Hf₂Ti₂CN₃ in P4/mmm, oxygen-on-carbon substitution (OC), substitution level 1/4
functional: LDA
density of states within about 0.4 eV of the Fermi level: 0.371 states/eV per atom

CsLiCl₂ in P4/nmm, selenium-on-chlorine substitution (SeCl) (6-fold site), substitution level 1/16
functional: r2SCAN
net spin moment of the cell: 1 μB
largest spin moment on one atom: 0.595 μB

(110)-oriented CoPt₂Pd surface in P4/mmm, 3.8 Å thick film
functional: PBEsol+DMFT
largest lasting moment of a d shell in the paramagnet: 1.865 μB
largest instantaneous moment of a d shell: 2.020 μB

RhAl₈ in I4/mmm
functional: MACE-MPA-0 (machine-learned potential)
energy of formation: -0.21 eV per atom

(112̄0)-oriented NiF₃ surface in R3̄, 9.6 Å thick film
functional: vdW-DF
net moment: 0.25 μB per atom

pyrite-type MgO₂, bromine-on-oxygen substitution (BrO), substitution level 1/32
functional: r2SCAN
computed widest gap near the Fermi level: 1.965 eV
computed gap between filled and empty levels: 1.965 eV
experiment: MgO2 (Pa-3): optical gap 4.41 eV (nanostructure, UV-Vis absorption)

(110)-oriented TiMnFeCo surface in F4̄3m, 4.0 Å thick film
functional: r2SCAN
remark: doubtful
work function: 4.54 eV

K₄Li₂AsSb in Amm2
functional: PET-OMat-S (machine-learned potential)
bulk modulus: 15 GPa

RhCo3N in Pm-3m, C substituting for N, 1 in 8
functional: r2SCAN
density of states within about 0.4 eV of the Fermi level: 0.851 states/eV per atom
spin polarisation near the Fermi level: -77.79 %
largest spin moment on one atom: 1.854 μB

MnRuCoGa in F-43m, Al substituting for Ga, 1 in 8
functional: PET-OMat-S (machine-learned potential)
substitution energy: -0.58 eV

Sc₃HfPd₄ in R3̄m
functional: PBEsol
volume: 17.6 Å³ per atom

(101̄1)-oriented AlB2-type ZrB₂ surface, 10.8 Å thick film
functional: PBEsol
density of states within about 0.2 eV of the Fermi level: 0.275 states/eV per atom

SrAg₃Ga in I4mm
functional: optB88-vdW
density of states within about 0.2 eV of the Fermi level: 0.473 states/eV per atom

TiRu₃P₂ in Pmc2₁
functional: PET-MAD-S 1.6 (machine-learned potential)
bulk modulus: 205 GPa

Ti₂V₂GeSi in P4mm, tungsten-on-vanadium substitution (W_V), substitution level 1/8
functional: r2SCAN+SOC
density of states within about 0.4 eV of the Fermi level: 0.534 states/eV per atom

ferroelectric LiNbO₃, palladium-on-niobium substitution (PdNb), substitution level 1/8
functional: PBEsol+U
net spin moment of the cell: 0.999 μB
largest spin moment on one atom: 0.248 μB

(100)-oriented LaPdAuSn₂ surface in P4/nmm, 6.9 Å thick film
functional: r2SCAN+SOC
remark: doubtful: it includes the strain energy of another functional's geometry
surface energy: 1.01 J/m²

Ca₂Pd₂In in C2/c
functional: r2SCAN
bulk modulus: 64 GPa

cubic CaSiO₃ perovskite in Pm3̄m, platinum-on-silicon substitution (PtSi), substitution level 1/8
functional: r2SCAN
lattice constant a: 3.619 Å
mean distance from the doped site to its 6 nearest neighbours: 1.930 Å
change in volume per atom: 4.136 %

(110)-oriented Sr₂PdAg surface in P4/mmm, 5.3 Å thick film
functional: HISS
work function: 2.28 eV

CoCuAl₃ in R3m
functional: SevenNet-l3i5 (machine-learned potential)
energy of formation: 0.01 eV per atom

Mg₂CoBr₆ in P3̄1m
functional: r2SCAN+rVV10
largest spin moment on one atom: 2.594 μB

PbO₂ in Pnma
functional: HISS+SOC
remark: doubtful: the average over energy may be far from the value at the Fermi level itself, and can even change the other way
density of states within about 0.4 eV of the Fermi level: 0.015 states/eV per atom

(101̄0)-oriented LuCuAl surface in P6̄2m, 6.0 Å thick film
functional: PET-MAD-S 1.6 (machine-learned potential)
surface energy: 1.73 J/m²